First-principles data

rutile-type VF2, (0 0 1)-oriented surface, 6.6 Å slab by DFT-PBE -> theoretical band-gap energy 0.0 eV
B1 MgO, (1 1 0)-oriented surface, 18.0 Å slab by DFT-PBEsol -> theoretical band-gap energy 2.2 eV [expt.: bulk MgO (magnesia, Fm-3m): band gap 7.8 eV]
tetragonal SnGeO4 [I-4m2, no. 119], (1 0 0)-oriented surface, 5.8 Å slab by DFT-PBEsol -> theoretical band-gap energy 1.2 eV
ScAlN2 [R-3m], (11-20) surface, 4.5 Å film by BLYP -> theoretical band-gap energy 0.2 eV
Hf3TaSe8 [C2/m], sheet, 1 layer by DFT (LDA) -> theoretical band-gap energy 0.0 eV
rhombohedral ScGeBiTe4 [R3m, no. 160] by DFT (LDA) -> theoretical band-gap energy 0.5 eV
hexagonal BiTeCl [P6_3mc, no. 186], free-standing 2D crystal, 3 layers thick by HSEsol -> theoretical band-gap energy 0.8 eV [expt.: bulk BiTeCl (polar hexagonal layered, P63mc): band gap 0.7 eV (optical spectroscopy)]
rhombohedral NbTaLi2O6 [R-3, no. 148], (11-20)-oriented surface, 5.2 Å slab by HSE06@PBE (remark: doubtful: the cells may differ in a second way, such as a distortion that only some of them made, so their differences needn't come from the stated change) -> theoretical band-gap energy 5.6 eV
tetragonal Pb5S2Se3 [I4/mmm, no. 139], (1 0 0)-oriented surface, 4.3 Å slab by DFT-PBEsol -> theoretical band-gap energy 1.6 eV
orthorhombic SnSi2Ge3 [Imm2, no. 44], (0 1 0)-oriented surface, 18.0-Å-thick slab passivated with hydrogen by SCAN -> theoretical band-gap energy 0.6 eV
orthorhombic SnHfS4 [Imma, no. 74] by HSE06@PBE -> theoretical band-gap energy 1.1 eV
IrRu, slab cut parallel to the (0001) plane, approximately 9 Å in thickness, {0001}-oriented with respect to the parent hexagonal axes by DFT-PBEsol -> theoretical band-gap energy 0.0 eV
Rb2SnO2 [P212121] by PBE0@PBE -> theoretical band-gap energy 3.8 eV
monoclinic SnSi3O8 [C2/m, no. 12] by mBJ -> theoretical band-gap energy 5.0 eV
hexagonal AlNb4TiC2 [P-6m2, no. 187], (11-20)-oriented surface, 6.1 Å slab by DFT-PBEsol -> theoretical band-gap energy 0.0 eV
trigonal AlInCu2O4 [P-3m1, no. 164], (11-20)-oriented surface, 7.8 Å slab by HSEsol -> theoretical band-gap energy 1.5 eV
monoclinic W2SSe3 [C2/m, no. 12] by HSE06@PBE -> theoretical band-gap energy 1.2 eV
orthorhombic CdZnNa4S4 [I222, no. 23], (0 0 1)-oriented surface, 5.4 Å slab by DFT-r2SCAN -> theoretical band-gap energy 2.8 eV
In2Ga2AlSb5 [R3m], (11-20) surface, 9.0 Å film by DFT-HSE06 -> theoretical band-gap energy 1.3 eV
orthorhombic AlY2LaO6 [Cmc2_1, no. 36] by RPBE -> theoretical band-gap energy 4.6 eV
hexagonal LiCl [P6_3mc, no. 186], (10-10)-oriented surface, 13.6 Å slab by DFT-HSE06 -> theoretical band-gap energy 7.1 eV [expt.: bulk LiCl (phase not stated): band gap 9.4 eV (minimum gap)]
monoclinic Al3In5AsPSb6 [Pm, no. 6] by DFT-PBEsol -> theoretical band-gap energy 0.0 eV
orthorhombic MoW2Si6 [C222, no. 21], (0 0 1)-oriented surface, 6.6 Å slab by PW91 -> theoretical band-gap energy 0.0 eV
Y4Pt4SnGe3 [P-43m] by DFT (LDA) -> theoretical band-gap energy 0.0 eV
monoclinic SnGeSe2 [P2_1/m, no. 11], free-standing 2D crystal, 2 layers thick by HSE06@PBE -> theoretical band-gap energy 1.1 eV
cubic FeVSb by WC -> theoretical band-gap energy 0.3 eV
Pb3S2Se [Immm] by HSEsol -> theoretical band-gap energy 0.6 eV
AlNi, slab cut parallel to the (110) plane, approximately 10 Å thick by WC -> theoretical band-gap energy 0.0 eV
iridarsenite (IrAs2), (0 0 1)-oriented surface, 11.4 Å slab by HSEsol -> theoretical band-gap energy 0.0 eV [expt.: bulk IrAs2 (P21/c): optical gap 1.0 eV (298 K, approximate)]
tetragonal Sn2GeC [P-4m2, no. 115] by optB88-vdW -> theoretical band-gap energy 0.0 eV
wurtzite CdSe [P63mc], (10-10) surface, 14.9 Å film by PBEsol+D3(BJ) -> theoretical band-gap energy 1.0 eV [expt.: bulk CdSe (P63mc): band gap 1.74 eV (300 K)]
tetragonal WSi2 [I4/mmm, no. 139], (0 0 1)-oriented surface, 7.8 Å slab by WC -> theoretical band-gap energy 0.0 eV [expt.: WSi2 (hexagonal, P6222): band gap 0.4 eV (film, thermal gap from intrinsic region above 800 K, metastable phase, sheet resistivity vs temperature)]